Computed values

With LDA, we obtain for Co₂In₂Ge [P3̄m1] a N(E) within ~0.2 eV of EF of 0.729 states/eV per atom.
With SevenNet-0 (machine-learned potential), we obtain for Cd₂Be₂SSe₃ [P3m1] a bulk modulus B of 59 GPa.
With r²SCAN, we obtain for TaNbAsP [Cm] a formation energy from the elements of -0.9 eV atom⁻¹.
Calculations on LiCu₃TiS₄ [P4̄3m] with PBEsol yield a computed bandgap energy of 1.5 eV. Experimentally, it has a band gap of 2.23 eV (powder, diffuse reflectance).
With r²SCAN, we obtain for LuGaAl₂O₆ [R3m] a unit-cell parameter a of 3.193 Å, a c lattice constant of 35.67 Å, a crystallographic density Dx of 6.244 g cm⁻³ and an avg. NN distance rNN of 1.935 Å.
Calculations on BaSrLuAsO₆ [F4̄3m] with MS-B86bl yield a formation energy from the elements of -2.5 eV atom⁻¹.
With r2SCAN+D3(BJ), we obtain for Zr₆Si₂P [P6̄2m] (on the lattice of Zr6Al2P) a N(E) within ~0.2 eV of EF of 0.352 states/eV per atom.
With HSE06, we obtain for SnGe₇Si₄ [P1] (+1.6% biaxial strain in the (001) plane) a computed minimum vertical band gap of 0.578 eV.
With HSE06, we obtain for AgHg₂InSe₄ [I4̄2m] (-1% biaxial strain in the (001) plane) a computed minimum vertical band gap of 0.429 eV, an energy relative to the unstrained structure of 0.859 meV atom⁻¹ and a mean in-plane stress (negative in compression) of -0.508 GPa.
Calculations on Hg₂Zn₃SSe₄ [R3m] (+3.6% biaxial strain in the (11-20) plane) with r2SCAN+SOC yield a volume per atom of 26 A^3/atom.
With r²SCAN, we obtain for L21 ScCo₂Sn a N(E) within ~0.2 eV of EF of 0.441 states/eV per atom, a Fermi velocity averaged over the Fermi surface of 4.163 10⁵ m/s, a near-EF spin polarization of 22.16 % and a highest spin moment of any atom of 0.905 μ_B. Measurements on ScCo2Sn (Fm-3m) find an ordered moment of 0.55 μB (for Co, magnetization at 5 K).
Calculations on Sn₃Pb₃S₂Se₄ [C2] with WC (remark: doubtful: it includes the strain energy of another functional's geometry) yield an excess enthalpy over a mechanical mixture of Immm Pb₃SSe₂ and Immm Sn₃SSe₂ of 1.713 meV atom⁻¹.